Calculated properties

Within PBE, trigonal Ga2AlN3 (P3m1) (+3% biaxial strain in (0001), no Poisson relaxation) is found to have an electron effective mass of 0.16 m_0.
Within PBEsol, a sheet of InScSTe2 (remark: doubtful) is found to have an electron affinity χ of 4.7 eV.
trigonal CdSnN2 (P3m1) (at a pressure of 3 GPa) was studied in PBE, where its average volume per atom equals 16 Å3/atom.
An ultrathin sheet of Sb2Ge3O9 (uniaxial strain of +1% in the sheet plane, transverse to the shortest primitive vector) was studied in LDA, where its strain energy E_s equals 0.198 meV/atom and its uniaxial stress as force per unit width (positive for tension) equals 0.173 N/m.
trigonal Hf2ZrC2N (P-3m1) (lattice parameters set to Hf2TaC2N values) was studied in LAK, where its average DOS within approximately ±0.2 eV of the Fermi level equals 0.141 states/eV per atom.
Within r²SCAN0, trigonal LiBSe2 (P3m1) (biaxially strained by +3% in the (0001) plane) is found to have a calculated electronic band gap of 1.4 eV.
Within r²SCAN+rVV10, moncheite (PtTe2) is found to have an average DOS within approximately ±0.2 eV of the Fermi level of 0.391 states/eV per atom and a ⟨v_F⟩ of 5.529 10⁵ m/s.
tetragonal ordered In0.75Ga0.25Te (I422) (biaxially strained by +2.25% in the (001) plane) was studied in PET-MAD-S 1.6 (machine-learned potential), where its strain energy E_s equals 3.966 meV/atom and its half-trace of the in-plane stress tensor (compression negative) equals 0.854 GPa.
cubic KF (Fm-3m) (at a pressure of 2.5 GPa) was studied in r2SCAN, where its electron effective mass equals 0.54 m_0.
Within PET-OMat-S (machine-learned potential), tetragonal LaRhGa3 (I4mm) is found to have an average volume per atom of 20 Å3/atom.
SrSnZr2O6 (Pmm2) was studied in SevenNet-l3i5 (machine-learned potential), where its formation energy equals -2.8 eV per atom.
Within PET-MAD-S 1.6 (machine-learned potential), orthorhombic SnS (Pnma) (biaxially strained by -3% in the (100) plane) is found to have an average volume per atom of 24 Å3/atom. In the lab, unstrained SnS (Pnma) shows a volume of 24.54 Å³/atom (diffraction).
Within r²SCAN+rVV10, tetragonal Ca3Ga2O5Cl2 (I4/mmm) (uniaxial [110] strain of +1%) is found to have a calculated E_g^dir of 3.931 eV.
Within PET-OMat-S (machine-learned potential), cubic ScLaCrGa6 (F-43m) is found to have a lowest zone-centre optic mode frequency (negative when imaginary) of 77.94 cm⁻¹.
Within PBEsol, NaCu2 (P6/mmm) (remark: doubtful) is found to have a ⟨v_F⟩ of 9.741 10⁵ m/s.
tetragonal ScCo4Al8 (I4/mmm) (biaxially strained by -1.6% in the (110) plane) was studied in PET-OMat-S (machine-learned potential), where its average volume per atom equals 14 Å3/atom.
An ultrathin sheet of CdF2 was studied in PW91, where its electron affinity χ equals 5.0 eV.
rhombohedral Ba2CdB6O12 (R-3) (under +4.5% shear between [1-100] and [0001]) was studied in PBE (remark: doubtful), where its hole effective mass m_h* harmonically averaged over directions equals 2.314 m_0.
rock-salt SnSb (uniaxial [111] strain of -2%) was studied in PBE, where its cell length a equals 6.174 angstrom, its calculated density equals 6.790 g cm⁻³, its mean distance to the closest neighbouring atom equals 3.087 angstrom, its distance from tin to the closest atom in its first coordination shell equals 3.087 angstrom and its longest Sn–neighbour distance in the first coordination sphere equals 3.087 angstrom. Experiment gives unstrained SnSb (B1, Fm-3m) a density of 6.94 g/cm³. Experiment gives unstrained SnSb (cubic B1, Fm-3m) a = 6.142 Å.
rhombohedral GeZrCSn (R3m) was studied in rVV10, where its average DOS within approximately ±0.2 eV of the Fermi level equals 0.390 states/eV per atom and its ⟨v_F⟩ equals 6.698 10⁵ m/s.
Within PBEsol, orthorhombic Ni4AuCuSn2 (Amm2) (uniaxial [100] strain of +1%) is found to have a calculated electronic band gap of 0.0 eV.
CuFePO4 (Pnma) was studied in PBE+U, where its formation energy equals -1.9 eV per atom.
A sheet of InS was studied in optB88-vdW, where its calculated E_g^dir equals 1.700 eV.
rock-salt BaSe (at a pressure of 0.5 GPa) was studied in PBEsol, where its m.p. equals 2190 K. Experimentally, BaSe (Fm-3m) at ambient pressure has a melting point of 1830 °C.